First-principles data

* KBiZr2O6 (space group Pmm2): GGA-PBE (remark: doubtful) conduction-band effective mass 1.34 m_e
* KF (space group Fm-3m): LDA longitudinal wave velocity of the polycrystalline aggregate 5.068 km s⁻¹, transverse acoustic velocity vT in polycrystalline form 2.749 km s⁻¹, Debye temperature from elastic constants 353.8 K [experimental value: longitudinal speed of sound = 4.641 km/s (298 K), transverse speed of sound = 2.571 km/s (rock salt, 295 K, Hill average of single-crystal constants, ultrasonic pulse), Debye temperature = 333 K (rocksalt, calorimetric, low-temperature limit)]
* BiSbSe2Te (space group R3m, rhombohedral), +2% uniaxial strain along [1-100]: PBE+D3(BJ) elastic strain energy 2.105 meV per atom, σ (uniaxial, tension positive) 1.181 GPa
* TaSi (space group Cmmm): GGA-PBE electronic density of states near the Fermi level (within about 0.2 eV) 0.409 states/eV per atom, mean Fermi speed 8.373 10⁵ m/s
* CdCl2-type NiCl2: PET-OMat-S+D3(BJ) (machine-learned potential) wavenumber of the lowest-lying optical phonon at the Brillouin zone centre (negative if imaginary) 169.3 cm^-1
* Ga5AlAs6 (space group P3m1, trigonal), +1.2% biaxial strain in the (0001) plane: GGA-PBEsol a 4.055 Å, c lattice constant 19.50 Å, theoretical density 4.935 g/cm^3, average nearest-neighbor distance ⟨dNN⟩ 2.454 Å, min. As–1NN distance 2.450 Å, distance from As to its farthest first-shell neighbor 2.474 Å
* CaCeZr2O7 (space group Imma): GGA-PBE calculated Eg^dir 1.125 eV
* WMoN2 (space group P-3m1, trigonal), +0.75% shear strain between [1-100] and [0001]: GGA-PBEsol average nearest-neighbor distance ⟨dNN⟩ 2.161 Å, min. N–1NN distance 2.160 Å, distance from N to its farthest first-shell neighbor 2.176 Å
* Ge4SSe2Te (space group Pm, monoclinic), Pm order with 67% unlike pairs: PBE0@PBE calculated band gap Eg 1.68 eV
* NiAs-type CrSb: GGA-PBE magnetization M 1.33 μB/atom
* Fe4CoNi (space group Pm), +2.25% shear strain between [100] and [010]: vdW-DF-C09 magnetization M 2.05 μB/atom
* RhCo2 (space group P-6m2, hexagonal), +1% uniaxial strain along [0001]: GGA-PBE mean ε_trans -0.211 %